Calculated properties

At the DFT-PBEsol level, AuGaAl (space group F-43m, cubic) (remark: without LO-TO splitting) shows a highest-frequency Γ mode without LO–TO splitting of 235 cm-1.
At the MACE-MPA-0+D3(BJ) (machine-learned potential) level, SnSiO4 (space group Cmmm, orthorhombic) (remark: without LO-TO splitting) shows a highest-frequency Γ mode without LO–TO splitting of 836 cm-1.
At the DFT-PBE level, SnGeSe4 (space group I-4, tetragonal) ((001) plane strained biaxially by -0.75%) (remark: without LO-TO splitting) shows a highest-frequency Γ mode without LO–TO splitting of 268 cm-1.
According to DFT-r2SCAN, GaAlPSb (space group P3m1, trigonal) (remark: without LO-TO splitting) has a highest-frequency Γ mode without LO–TO splitting of 379 cm-1.
At the DFT (LDA) level, PbSnCSe (space group P3m1) (remark: without LO-TO splitting) shows a highest-frequency Γ mode without LO–TO splitting of 643 cm-1.
As measured, unstrained MgSiO3 (R-3) has a highest zone-centre phonon of 802 cm⁻¹ (powder, 293 K, Raman spectroscopy). At the SevenNet-0 (machine-learned potential) level, magnesium metasilicate (MgSiO3) (space group C2/m, monoclinic) (+1.5% [010] uniaxial strain) (remark: without LO-TO splitting) shows a highest-frequency Γ mode without LO–TO splitting of 1004 cm-1.
At the PET-OMat-S (machine-learned potential) level, a 2D sheet of Sc2Sb2SeS3Te2 (remark: without LO-TO splitting) shows a highest-frequency Γ mode without LO–TO splitting of 293 cm-1.
According to DFT-PBEsol, half-Heusler TaFeSb (space group F-43m, cubic) (remark: without LO-TO splitting) has a highest-frequency Γ mode without LO–TO splitting of 282 cm-1.